{"compound": "Ba3GaN3 (0001) surface", "space_group": "P6_3/m", "system": "5.7 Å thick film", "method": "PBEsol", "valence band maximum below the vacuum level [eV]": 2.74}
{"compound": "MgZn5O6", "space_group": "P3m1", "system": "neutral oxygen-site vacancy (V_{O}) (site 3 of 6), 36-atom host supercell, chemical potentials taken from the elemental phases", "method": "RPBE", "remark": "doubtful: it includes the strain energy of another functional's geometry", "E_f [eV]": 5.09}
{"compound": "ordered In0.5Ga0.5AlO3", "space_group": "Pm", "method": "PBEsol", "cell volume per atom [Å3/atom]": 10.8}
{"compound": "Pb3CdSe2Te2", "space_group": "R-3m", "system": "neutral tellurium on the selenium site (Te_{Se}), 32-atom host supercell, chemical potentials taken from the elemental phases", "method": "PET-MAD-S 1.6 (machine-learned potential)", "E_f [eV]": 0.42}
{"compound": "W3MoS8", "space_group": "P-6m2", "system": "neutral S vacancy (site 4 of 4), 48-atom cell", "method": "LDA", "theoretical max. energy gap near EF [eV]": 0.406, "theoretical energy gap between occupied and unoccupied states [eV]": 0.406, "expt.": "Mo0.25W0.75S2 (alloy, P63/mmc): band gap = 2.27 eV (1 layer, 300 K, scanning tunnelling spectroscopy)"}
{"compound": "MgSnIBr5", "system": "two-dimensional crystal", "method": "PBE", "remark": "doubtful", "CBM depth below vacuum [eV]": 5.18}
{"compound": "WMo2ReSe8", "space_group": "Imm2", "system": "P substituting for Se (site 3 of 4), 6.25% P", "method": "r²SCAN+D3(BJ)", "density of states within about 0.4 eV of the Fermi energy [states/eV per atom]": 0.217}
{"compound": "TaRu (11-20) surface", "space_group": "R-3m", "system": "8.7 Å thick film", "method": "r2SCAN", "theoretical energy band gap [eV]": 0.00}